Simulation summary

According to r²SCAN+rVV10, RbInTe<sub>2</sub> [I-4m2, tetragonal] has a density of 5.06 g/cm³, an energy above competing phases of 54 meV/atom and a cohesive energy of 2.96 eV/atom.
According to HSE06, TlScS<sub>2</sub> [P6<sub>3</sub>/mmc, hexagonal] has a volume of 23.5 Å³ per atom.
At the r2SCAN level, Cs<sub>2</sub>Li<sub>3</sub>GaO<sub>4</sub> [Ibam, orthorhombic] shows a formation energy of -1.92 eV per atom.
At the PBE level, Pb<sub>2</sub>O(SeO<sub>4</sub>) [C2/m, monoclinic] shows a formation energy of -1.00 eV per atom.
At the PBE level, SbAsO<sub>3</sub> [F-43m, cubic] shows a density of 4.03 g/cm³, an energy above competing phases of 27 meV/atom and a cohesive energy of 4.23 eV/atom.
When TiNI (Pmmn) is measured, the volume is 20.68 Å³/atom (diffraction). According to HSE06+D3, α-titanium nitride iodide [Pmmn, orthorhombic] has a volume of 19.7 Å³ per atom.
At the PBE level, GdPd<sub>2</sub>Si [Pnma, orthorhombic] shows a formation energy of -0.95 eV per atom.
According to HSE06, tetragonal perovskite CsAgF<sub>3</sub> has a computed band gap of 2.17 eV.
At the r²SCAN+U level, spinel MnIn<sub>2</sub>O<sub>4</sub> shows a computed least direct gap of 1.51 eV.
According to r2SCAN, elpasolite Rb<sub>2</sub>KScF<sub>6</sub> has a formation energy of -3.56 eV per atom.
At the DFT (r²SCAN) level, cubic iron trifluoride [Pm-3m, cubic] shows a band gap of the r2SCAN run from which G0W0 starts of 3.12 eV.
At the r²SCAN+U level, Tl<sub>3</sub>Mo<sub>2</sub>Cl<sub>9</sub> [R3m, rhombohedral] shows a net magnetic moment of 0.00 μB per atom.
According to r2SCAN, MnCo<sub>2</sub>Ga<sub>5</sub> [P4<sub>2</sub>/m, tetragonal] has a net magnetic moment of 0.00 μB per atom.
At the PBE level, K<sub>2</sub>CuVS<sub>4</sub> [Fddd, orthorhombic] shows a density of 2.58 g/cm³, an energy above competing phases of 15 meV/atom and a cohesive energy of 3.89 eV/atom.
When SeO2 (P42/mbc) is measured, the volume is 14.58 Å³/atom (139 K, diffraction). At the r²SCAN+rVV10 level, selenium(IV) oxide (SeO<sub>2</sub>) [Ama2, orthorhombic] shows a volume of 13.9 Å³ per atom.
According to r²SCAN+rVV10, NiS3 [Im-3] has a largest atomic moment of 0.90 μB, a magnetisation of 0.00 T, a size of the spin polarisation at Fermi level of 0.0 % and a lead of parallel spins over the best other order of -77 meV per magnetic atom.
According to HSE06+D3, PtO2 [I41/amd] has a volume of 11.9 Å³ per atom.
According to derived from the RPA on formation and cohesion (on PBEsol's orbitals), NaNbN<sub>2</sub> [P6<sub>3</sub>/mmc, hexagonal] has a formation energy per N atom by the RPA of -1.60 eV.
Experiment gives Sc2O3 (Ia-3) a density of 3.9 g/cm³ and a cohesive energy of 7.03 eV per atom (with the zero-point motion left in, extrapolated to 0 K, from enthalpies of formation and atomisation). According to PBE, scandium(III) oxide (Sc<sub>2</sub>O<sub>3</sub>) [C2/c, monoclinic] (without spin polarization) has a density of 3.58 g/cm³ and a cohesive energy of 6.97 eV/atom.
At the r2SCAN level, (H3O)Na3(SO4)2·H2O [P1] shows a density of 1.92 g/cm³, an energy above competing phases of 33 meV/atom and a cohesive energy of 4.00 eV/atom.
According to HSE06, strontium hydride bromide (SrHBr) [P4/nmm, tetragonal] has a computed band gap of 4.79 eV.
According to HSE06, Ba<sub>2</sub>NbMoO<sub>6</sub> [Fm-3m, cubic] has a largest atomic moment of 1.55 μB, a magnetisation of 0.00 T and a lead of parallel spins over the best other order of -108 meV per magnetic atom.
Experimentally, CrTe (P63/mmc) has a saturation moment per atom of 1.2 μB (extrapolated to 0 K). At the PBE level, NiAs-type chromium monotelluride shows a net magnetic moment of 1.94 μB per atom.
According to G₀W₀@r²SCAN, Ca<sub>3</sub>YSb<sub>3</sub> [R3c, rhombohedral] (start: r²SCAN) has a least direct gap by G0W0 from r2SCAN of 1.35 eV and an excess of the least direct gap over the band gap by G0W0 from r2SCAN of 0.45 eV.
At the r²SCANh level, SrZn2P2 [P-3m1] shows a net magnetic moment of 0.00 μB per atom.
At the HSE06 level, CaCo<sub>2</sub>O<sub>4</sub> [P2<sub>1</sub>/m, monoclinic] shows a computed least direct gap of 4.16 eV.
At the r²SCAN+U level, SrCo<sub>4</sub>O<sub>8</sub> [C2/m, monoclinic] shows a density of 4.68 g/cm³ and an energy above competing phases of 29 meV/atom.
At the PBE level, TlNi<sub>2</sub>Se<sub>3</sub> [R-3m, rhombohedral] shows a density of 6.86 g/cm³, an energy above competing phases of 5 meV/atom and a cohesive energy of 3.57 eV/atom.
According to PBE, Nb<sub>3</sub>Fe [Pm-3n, cubic] has a computed band gap of 0.00 eV.
At the PET-MAD level, the (0001) facet of Cs<sub>3</sub>Au<sub>3</sub>As<sub>2</sub> [R-3m, rhombohedral] shows an adsorption energy of whole H2 by a learned potential, which relaxed the structures of -0.06 eV.
At the r2SCAN level, Li3La3Sb4 [R-3m] shows a volume of 28.1 Å³ per atom.
In the lab, PbHfO3 (perovskite, Pbam) shows a band gap of 3.4 eV (optical measurement). According to HSE06, lead hafnate (PbHfO<sub>3</sub>) [R3c, rhombohedral] has a computed least direct gap of 4.02 eV.